Simulation summary

[r²SCAN] rutile GeO2 in P42/mnm, (100) surface, 11.1 Å film: average nearest-neighbor distance = 1.855 Å, distance between the top and bottom atomic planes of the slab = 10.78 Å, shortest interatomic distance d_min = 1.815 Å
[PBEsol] tetragonal LaSi₂NbO₈ in I-4m2 (remark: doubtful): effective mass of electrons = 3.29 mₑ
[PBE+D3(BJ)] monoclinic As₂Se₃ in C2/m, 2D form, 3-layer stack: electron affinity (EA) = 4.44 eV
[PBE] SnSi2 in P3m1, (11-20) surface, 4.1 Å film, hydrogen-capped: VBM depth below vacuum = 5.06 eV
[LDA] tetragonal LiOH in P4/nmm, 2D form, 5-layer stack: VBM depth below vacuum = 5.13 eV
[PBEsol] KB3H3 in Fm-3m, Sr substituting for K, 1 in 8 (remark: doubtful: the moment doesn't fit the electron count, so bands are partly filled on this k-mesh): total spin moment per cell = 0.851 μB, largest atomic spin magnetic moment = 0.108 μB
[MACE-MPA-0 (machine-learned potential)] orthorhombic ordered RuP₀.₅As₀.₅ in Pmc2₁ (remark: without LO-TO splitting): highest Γ-point phonon frequency = 419 cm⁻¹
[r²SCAN] orthorhombic TaNbO₅ in Amm2: formation energy from the elements = -2.97 eV/atom
[PBE] B20 CoSi in P213: calculated energy band gap = 0.00 eV
[PBE] monoclinic YScTaNbO₈ in P2 (remark: doubtful: it includes the strain energy of another functional's geometry): energy of mixing ΔE_mix (reference states: YScTa₂O₈ and YScNb₂O₈, both in space group P2) = -3.736 meV atom⁻¹
[PBEsol+D3(BJ)] tetragonal ordered CdTe₀.₅S₀.₅ in P-4m2: effective mass of electrons = 0.08 mₑ
[revPBE] As3SbSe3Te3, sheet: directionally averaged hole effective mass (harmonic mean) = 0.312 mₑ
[PET-OMAD-S (machine-learned potential)] monoclinic Si₃GeSn₂ in Cm, (010) surface plane, hydrogen-terminated film, 6.2 Å thick: surface energy γ relative to the bulk crystal and gas-phase H₂ = 0.215 J/m^2
[r²SCAN] rutile TiO2 in P42/mnm, (001) surface, 5.9 Å film: VBM depth below vacuum = 7.21 eV [lab value: ionisation energy 7.36 eV (single crystal, (001) face, photoelectron spectroscopy)]
[PBEsol] monoclinic Ge₃Si₂C in Cm, (010) surface plane, 7.2 Å thick layer: electron affinity (EA) = 4.65 eV
[PET-OMat-S (machine-learned potential)] In4AsN3 in P-43m, P substituting for N, 1 in 12: substitutional energy = -0.69 eV
[r²SCAN] merenskyite (PdTe₂), (10-10) surface plane, 7.1 Å thick layer: D(E) averaged from about 0.2 eV below to about 0.2 eV above E_F = 0.214 states/eV per atom
[HSE06@PBE] rock salt CsF: calculated maximum gap around the Fermi energy = 7.373 eV, calculated E_LUMO − E_HOMO = 7.373 eV [lab value: band gap 9.8 eV (NaCl structure)]
[AM05] cubic SrB₆ in Pm-3m, La_Sr, 1 in every 8 substituted (remark: doubtful: it includes the strain energy of another functional's geometry): substitutional energy = -1.06 eV
[PBEsol] monoclinic Mg₅CdO₆ in C2/m, neutral V_Mg (site 2 of 3), 24 atoms/cell: mean radial displacement of the defect's first coordination shell (positive outward) = 0.149 Å, displacement d_max of the most displaced host atom = 0.162 Å
[PBE] MgZnSe2 in P-4m2, Fe substituting for Mg, 12.5% Fe: cell parameter a = 4.123 Å, lattice parameter c = 5.878 Å, average nearest-neighbor distance at the 4-coordinate dopant site = 2.467 Å, volume change per atom = -0.997 %
[HSE03] monoclinic ordered Ge₀.₅Si₀.₅O₂ in P2/c, (001) surface plane, 9.3 Å thick layer: electron affinity (EA) = 3.89 eV
[PBEsol] monoclinic GaAl₅ in C2/m, neutral Al_Ga, 36 atoms/cell: mean radial displacement of the defect's first coordination shell (positive outward) = -0.010 Å, displacement d_max of the most displaced host atom = 0.024 Å
[PBEsol] tetragonal ordered Hf₀.₅Ti₀.₅N in P4/mmm, (110) surface plane, 4.3 Å thick layer: workfunction = 2.73 eV